First-principles data

| Crystal | Space group | System | measured | Functional | Cell volume per atom [Å³/atom] |
|---|---|---|---|---|---|
| RuCu3 | Pm-3m | - | - | r²SCAN+rVV10 | 12.1 |
| Cd2MgHg2ZnS6 | Cm | -3% biaxial strain in the (001) plane | - | r2SCAN meta-GGA | 23.4 |
| CdAl4O7 | C2/c | - | - | DFT (PBEsol) | 12.2 |
| Sr4Zn3HgAs4 | P1 | - | - | DFT (PBEsol) | 25.3 |
| PdAs2 | Pa-3 | - | volume 17.87 Å³/atom (diffraction) | PET-OMAD-S (machine-learned potential) | 17.9 |
| Tl2ZrF6 | P-3m1 | - | - | DFT (PBEsol) | 17.3 |
| Cs2H2FBr3 | Fmm2 | - | - | DFT (PBEsol) | 31.2 |
| Rb3ClI2 | Immm | - | - | MACE-MPA-0 (machine-learned potential) | 46.4 |
| Cu2SiS2Se | Imm2 | - | - | DFT (PBEsol) | 18.1 |
| SrCa2Sb2 | P-3m1 | - | - | PET-OMat-S+D3(BJ) (machine-learned potential) | 35.0 |
| Nb3SeO8 | C2/m | - | - | HSE06+D3(BJ) | 12.6 |
| RbGeAs | P3m1 | - | - | SCAN+rVV10 | 28.6 |
| TiO2(B) | C2/m | -0.5% uniaxial strain along [010] | unstrained TiO2 (P42/mnm): volume 10.41 Å³/atom (diffraction) | DFT (PBEsol) | 11.8 |
| ordered ZrSSe0.5Te0.5 | P3m1 | - | - | rev-vdW-DF2 | 25.3 |
| Ti2VCN2 | I4/mmm | - | - | DFT (PBEsol) | 9.2 |
| Ca4Bi6O13 | Amm2 | - | - | HSE06 hybrid DFT | 16.4 |
| MgPt5P | P4/mmm | - | - | TM | 15.0 |
| Cu2ZrP2 | P-3m1 | under uniaxial strain of +1.5% in the [0001] direction | - | MS-PBEl | 15.5 |
| Ag2BiGaTe4 | I-4 | - | - | DFT (PBEsol) | 33.3 |
| ordered Sn0.125Ge0.625Si0.25 | Cmm2 | (001) plane strained biaxially by +1.5% | - | PET-OMat-S (machine-learned potential) | 24.8 |
| CaLiAs | I4/mmm | - | - | DFT (PBEsol) | 21.2 |
| Ga5Sc3N8 | P3m1 | - | - | r2SCAN meta-GGA | 12.5 |
| TaV2C2 | R-3m | - | - | AM05 | 10.9 |
| β-beryllia | - | under uniaxial strain of +1% in the [001] direction | unstrained BeO (P42/mnm): volume 6.97 Å³/atom (diffraction) | DFT (PBEsol) | 7.1 |